crystal	space group	case	method	remark	result	experiment
cubic double perovskite NbAlSr2O6	-	biaxially strained by +2.25% in the (111) plane	hybrid DFT (HSE06)	-	calculated smallest direct gap 4.396 eV; elastic strain energy 14.30 meV per atom; mean in-plane stress (negative in compression) 8.406 GPa	-
γ-TiAl	P4/mmm	+2.25% uniaxial strain along [110], other dimensions held	DFT-PBEsol	-	electronic DOS in a window of about ±0.2 eV centered on the Fermi energy 0.941 states/eV per atom; mean Fermi speed 3.566 10⁵ m/s; elastic strain energy 4.053 meV per atom; σ (uniaxial, tension positive) 3.974 GPa	-
MnMg2Se3	Imm2	-	MS2	-	calculated VBM–CBM gap 1.8 eV	-
CsIF2	R-3m	-	HLE17	-	calculated smallest direct gap 3.302 eV	-
L-Mg2NF	-	-	hybrid DFT (HSE06)	-	calculated VBM–CBM gap 3.6 eV	-
NiPtFeMn	P4mm	at 12 gigapascals	DFT (LDA)	not the ground state; doubtful: the cell's symmetry or starting geometry may have kept it from a lower structure	electronic DOS in a window of about ±0.2 eV centered on the Fermi energy 1.286 states/eV per atom; mean Fermi speed 2.229 10⁵ m/s; spin polarization P close to the Fermi level 11.71 %; maximum site-projected spin moment 1.988 μB	-
Sr2CaAl7	P-4m2	-	hybrid DFT (HSE06)	-	heat of formation -0.2 eV/atom	-
SiBi4Te7	P-3m1	biaxially strained by +0.75% in the (0001) plane	hybrid DFT (HSE06)	-	calculated VBM–CBM gap 0.9 eV	-
Al2Fe3Si	P-3m1	biaxially strained by +2% in the (0001) plane	DFT-PBEsol	-	cell length a 4.032 angstrom; c-axis length 4.811 angstrom; density ρ 6.118 g/cm^3; average distance from each atom to its closest neighbor 2.395 angstrom; minimum first-shell distance around Si 2.405 angstrom; maximum first-shell Si–neighbour separation r_max 2.444 angstrom	-
orthorhombic BaSi2	Pnma	biaxially strained by +3.6% in the (100) plane	DFT (r2SCAN)	-	calculated VBM–CBM gap 1.0 eV	unstrained BaSi2 (Pnma): band gap = 1.3 eV
VHf4S8Te2	P3m1	-	rVV10	-	density ρ 6.003 g/cm^3; average distance from each atom to its closest neighbor 2.579 angstrom; cell length a 3.671 angstrom; c-axis length 30.25 angstrom; mean bond length between the V site and its 3 nearest neighbours 2.382 angstrom	-
C10H12N2O8S2	P-1	at 2 gigapascals	r²SCAN+rVV10	doubtful: the cell isn't fully relaxed	volume per atom 9 Å³/atom	C10H12N2O8S2 (P-1) at ambient pressure: volume = 10.53 Å³/atom (diffraction)
FeZnLiO3	C2	-	DFT (r2SCAN)	-	mean bond length between the Zn site and its 6 nearest neighbours 2.110 angstrom	-
CuSrAsF	P4/nmm	-	DFT-PBEsol	-	volume per atom 18 Å³/atom	-
BN	P-6m2	+3% [1-100] uniaxial strain	HLE16	doubtful	average electron effective mass 1.40 m0	-
VNbZrN3	Imm2	biaxially strained by -1.6% in the (001) plane	MACE-MPA-0 (machine-learned potential)	-	elastic strain energy 6.524 meV per atom; mean in-plane stress (negative in compression) -6.213 GPa	-